Simulation summary

Experimentally, Ta2NiS5 (Cmcm) has a band gap of 0.3 eV (single crystal, 15 K, electronic Raman scattering). At the r2SCAN+D3 level, Ta2NiS5 (space group Cmcm, no. 63) shows a calculated energy gap of 0.00 eV. In experiments on KBr (Fm-3m), the band gap is 7.4 eV. At the r2SCAN+rVV10 level, rock-salt KBr shows a calculated energy gap of 5.05 eV. At the PBE0 level, P2Se5 (space group P2_1/c, no. 14) shows a calculated energy gap of 3.13 eV. According to r2SCAN0, orthorhombic LaInO3 (on the r2SCAN structure) has a calculated energy gap of 5.46 eV.